{"compound": "K2PtH6", "space_group": "Fm-3m", "method": "PET-OMat-S (machine-learned potential)", "volume [Å³ per atom]": 15.4}
{"compound": "MgAl2SnO6", "space_group": "R32", "system": "under 12 GPa", "method": "r2SCAN meta-GGA", "hole mass (harmonic mean over directions) [m_e]": 0.767}
{"compound": "MgInAlO4", "space_group": "R3m", "method": "DFT (PBE)", "hole mass (harmonic mean over directions) [m_e]": 2.597}
{"compound": "Ag3CuIn2Sn2", "space_group": "Pm", "method": "DFT (PBE)", "formation energy [eV per atom]": 0.03}
{"compound": "ScInAlGaO6", "space_group": "R3", "system": "-2.25% biaxial strain in the (0001) plane", "method": "PET-OMat-S+D3(BJ) (machine-learned potential)", "volume [Å³ per atom]": 10.4}
{"compound": "Ta3Re7", "space_group": "P3m1", "method": "MACE-MPA-0 (machine-learned potential)", "volume [Å³ per atom]": 16.1}
{"compound": "YScInN3", "space_group": "P3m1", "method": "PET-OMat-S (machine-learned potential)", "elastic constant C44 [GPa]": 75.56, "Poisson's ratio (Hill average)": 0.262, "longitudinal speed of sound in a polycrystal [km/s]": 6.801, "transverse speed of sound in a polycrystal [km/s]": 3.864, "elastic Debye temperature [K]": 542.9}
{"compound": "ordered MgS0.625Se0.375", "space_group": "P3m1", "method": "PET-OMat-S (machine-learned potential)", "formation energy [eV per atom]": -1.35}
{"compound": "VS", "space_group": "Cmcm", "method": "PET-OMat-S (machine-learned potential)", "volume [Å³ per atom]": 13.3, "experiment": "VS (P63/mmc): volume = 14.21 Å³/atom (diffraction)"}
{"compound": "GeSi2C2Sn", "space_group": "Cm", "system": "-3% uniaxial strain along [001]", "method": "DFT (PBEsol)", "computed band gap [eV]": 0.00}
{"compound": "A-type Y2O3", "space_group": "P-3m1", "method": "DFT (PBE)", "elastic constant C33 [GPa]": 172.1, "elastic constant C44 [GPa]": 77.14, "Poisson's ratio (Hill average)": 0.362, "longitudinal speed of sound in a polycrystal [km/s]": 6.017, "transverse speed of sound in a polycrystal [km/s]": 2.799, "elastic Debye temperature [K]": 391.6, "experiment": "Y2O3 (Ia-3): Poisson's ratio = 0.3, longitudinal speed of sound = 6.931 km/s (polycrystal, 99.7% dense, ultrasonic), transverse speed of sound = 3.67 km/s (polycrystal, 99.99% dense, ultrasonic pulse-echo); Y2O3 (bixbyite, Ia-3): Debye temperature = 460 K"}
{"compound": "YScAlN3", "space_group": "P3m1", "method": "HSE03", "computed band gap [eV]": 1.10}
{"compound": "ordered In0.125Ga0.625Sc0.25N", "space_group": "P-42m", "system": "at the lattice parameters of InGa5Al2N8", "method": "HSE06 hybrid DFT", "computed smallest direct gap [eV]": 3.748}
{"compound": "AgZrS2", "space_group": "R3m", "method": "DFT (PBEsol)", "remark": "doubtful: it includes the strain energy of another functional's geometry", "formation energy [eV per atom]": -1.01}
{"compound": "ordered CdS0.5Se0.25Te0.25", "space_group": "C2/m", "method": "DFT-LDA", "density of states within about 0.2 eV of the Fermi level [states/eV per atom]": 0.181}
{"compound": "MnS", "space_group": "Fm-3m", "system": "under 2 GPa", "method": "DFT-LDA", "remark": "doubtful: it includes the strain energy of another functional's geometry", "enthalpy relative to the NiAs type structure [meV/atom]": 244.0}
{"compound": "Ba2VO3F", "space_group": "P4/nmm", "method": "PBE+U", "largest spin moment on one atom [μB]": 1.870}
{"compound": "InAl2P3", "space_group": "P3m1", "method": "HSE06 hybrid DFT", "computed smallest direct gap [eV]": 2.747}
{"compound": "InTlNSb", "space_group": "P3m1", "method": "DFT (PBEsol)", "remark": "doubtful", "mean Fermi velocity [10⁵ m/s]": 5.969}
{"compound": "HfS2", "system": "isolated sheet, ε_biax = +3% in plane", "method": "HSE06@PBE", "electron affinity [eV]": 4.54}
{"compound": "Ba2ZrTiO6", "space_group": "P4/mmm", "method": "DFT (PBEsol)", "lattice constant a [Å]": 5.764, "lattice constant c [Å]": 4.112, "density [g/cm³]": 6.196, "mean distance to the nearest neighbour [Å]": 2.180}
{"compound": "PtS2", "space_group": "Pa-3", "method": "GFN1-xTB (tight binding)", "density of states within about 0.4 eV of the Fermi level [states/eV per atom]": 0.543, "energy relative to the octahedral (1T) structure [meV/atom]": -173.6}
{"compound": "ZnV2Se4", "space_group": "Fd-3m", "method": "MACE-MPA-0 (machine-learned potential)", "volume [Å³ per atom]": 21.5}
{"compound": "ordered CuAl0.5Ga0.5S2", "space_group": "I-4", "system": "biaxial ε∥ = -3%, (001) plane", "method": "DFT (PBE)", "hole mass (harmonic mean over directions) [m_e]": 0.504, "energy relative to the unstrained cell [meV/atom]": 10.59, "mean in-plane stress, positive in tension [GPa]": -3.067}
{"compound": "ordered CdS0.25Se0.75", "space_group": "Cm", "system": "+2% [010] uniaxial strain", "method": "DFT (PBEsol)", "volume [Å³ per atom]": 27.3}
{"compound": "ordered ZnSe0.5Te0.5", "space_group": "P-4m2", "method": "PET-OMat-S+D3(BJ) (machine-learned potential)", "formation energy [eV per atom]": -0.50}
{"compound": "RuCuAl4", "space_group": "I422", "system": "+1% [110] uniaxial strain", "method": "DFT (PBE)", "mean transverse strain [%]": -0.288}
{"compound": "TaNbAsP", "space_group": "Imm2", "method": "LAK", "density of states within about 0.2 eV of the Fermi level [states/eV per atom]": 0.129}
{"compound": "Heusler TiFe2Sn", "system": "biaxial ε∥ = -1.5%, (001) plane", "method": "PW91", "remark": "doubtful", "density of states within about 0.2 eV of the Fermi level [states/eV per atom]": 0.125}
{"compound": "Ga2SbI", "space_group": "P-6m2", "method": "PET-OMAD-S (machine-learned potential)", "remark": "doubtful: it includes the strain energy of another functional's geometry", "formation energy [eV per atom]": 0.00}
{"compound": "ordered YIn0.5Ga0.5O3", "space_group": "P-6m2", "system": "biaxial ε∥ = -2%, (0001) plane", "method": "DFT (PBEsol)", "computed smallest direct gap [eV]": 2.569}
{"compound": "YAsSe2Te2", "space_group": "P-6m2", "system": "on the lattice of YTaSe2Te2", "method": "PBE+D3(BJ)", "density of states within about 0.2 eV of the Fermi level [states/eV per atom]": 0.827}